Calculated properties

Hf1 Si3 Ta4 (I4/mcm, no. 140), (100) slab, d_slab = 10.0 Å / HSE06 / computed band gap: 0.00 eV
Al1 Au4 Mg2 Sc1 (R-3m, no. 166), neutral vacancy on the Sc sublattice (VSc), supercell of 32 atoms / HISS / density of states within about 0.4 eV of the Fermi energy: 0.302 states/eV per atom
corundum-type vanadium trioxide (R-3c, no. 167) / LDA / magnetic moment: 0.45 μB per atom
Al1 Fe1 Hf1 Pt1 (F-43m, no. 216), (110) slab, d_slab = 10.9 Å / PBEsol (remark: doubtful) / computed band gap: 0.00 eV
La8As4PSe3 (R-3m), Sr substituting for La (next to 3 As and 3 Se), 1 in 16 / PET-OMAD-S (machine-learned potential) / substitution energy: 0.00 eV
Hf2MnCo3 (P63/mmc) / PBEsol (remark: not the ground state) / density of states within about 0.4 eV of the Fermi energy: 1.187 states/eV per atom / spin polarisation near the Fermi level: 1.30 % / largest single-site spin moment (m_max): 0.563 μ_B
α-gallia (R-3c, no. 167), Au replacing Ga (AuGa), substituted fraction x = 1/16 / HSE06 / computed largest Eg near the Fermi energy: 2.435 eV / computed HOMO-LUMO energy gap ΔEHL: 2.435 eV / total magnetization of the cell: 2 μ_B / largest single-site spin moment (m_max): 0.962 μ_B [measured: undoped Ga2O3 (α, corundum, R-3c): band gap 5.1 eV]
Ge1 Si5 (Pmn21, no. 31), Ga replacing Ge (GaGe), substituted fraction x = 1/4 / r²SCAN / cell length a: 3.871 Å / cell length b: 11.60 Å / unit-cell edge length c: 5.498 Å / ⟨dNN⟩ (dopant site, 4-fold coordination): 2.391 Å / ΔV_atom/V_atom: 0.163 %
CuAl4 (I4/mmm) / PET-MAD-S 1.6 (machine-learned potential) / average volume per atom: 14.8 Å³/atom
Co3 Ni2 Pd1 (P4/mmm, no. 123), (110) slab, d_slab = 7.1 Å / LDA / magnetic moment: 1.19 μB per atom
Ni2 Pt9 Rh1 (P4/mmm, no. 123), Mn replacing Ni (MnNi), substituted fraction x = 1/8 / SevenNet-0 (machine-learned potential) / substitution energy: -0.88 eV
La5NS4 (I4/mmm), (110) surface, 5.7 Å film / r2SCAN+rVV10 / density of states within about 0.2 eV of the Fermi energy: 0.431 states/eV per atom
Cr1 Mn2 Si1 (Fm-3m, no. 225), Cd replacing Mn (CdMn), substituted fraction x = 1/16 / HSE06 / density of states within about 0.4 eV of the Fermi energy: 0.246 states/eV per atom
CaAg2GeS4 (I222) / HSE06 / computed band gap: 1.36 eV
Ge2 Ir2 La1 (P4/nmm, no. 129) / r²SCAN / cell length a: 4.289 Å / unit-cell edge length c: 10.17 Å [measured: a = 4.273, c = 10.134 Å (CaBe2Ge2 type)]
Ni2 Si2 Zr1 (I4/mmm, no. 139) / r²SCAN / average volume per atom: 13.6 Å³/atom [measured: volume 13.61 Å³/atom (diffraction)]
In1 Rh1 Zn1 Zr1 (F-43m, no. 216) / PBEsol / lowest optical phonon frequency at Γ (imaginary shown as negative): 113.2 cm-1
B1 Pd2 (Pnnm, no. 58) / r²SCAN / cell length a: 4.714 Å / cell length b: 5.124 Å / unit-cell edge length c: 3.152 Å [measured: a = 4.692, b = 5.127, c = 3.11 Å (diffraction, on the paper's own axes)]
Bi1 Ge2 Hf1 O8 (I-4m2, no. 119), (100) slab, d_slab = 10.2 Å / HSEsol / density of states within about 0.2 eV of the Fermi energy: 0.160 states/eV per atom
Co1 Y2 Zn1 (Fm-3m, no. 225), neutral vacancy on the Y sublattice (VY), 32-atom supercell, referenced to the pure elements / r²SCAN (remark: doubtful: the cells may be in different spin or electronic states, so their differences needn't come from the stated change) / defect formation enthalpy ΔHf: 2.91 eV
Ge1 Nb1 Ni1 (Pnma, no. 62), (100) slab, d_slab = 9.4 Å / LDA / density of states within about 0.2 eV of the Fermi energy: 0.944 states/eV per atom
Ga2TeSe (C2/m), sheet, 1 layer / r2SCAN+D3(BJ) / average nearest-neighbor distance: 2.490 Å / thickness between the outermost atoms: 5.048 Å / cell length a: 3.924 Å / cell length b: 6.759 Å
Au2 In1 Zr3 (P4/mmm, no. 123), Ti replacing Zr (TiZr) (next to 4 Au, 4 In and 4 Zr), substituted fraction x = 1/12 / r2SCAN+SOC (remark: doubtful: it includes the strain energy of another functional's geometry) / substitution energy: 0.43 eV
AgAlS2 (P3m1), Sb substituting for Ag, 1 in 9 / DD-r2SCANH (remark: doubtful) / computed largest Eg near the Fermi energy: 1.030 eV [measured: undoped AgAlS2 (I-42d): band gap 3.19 eV (single crystal, 300 K, thermoreflectance)]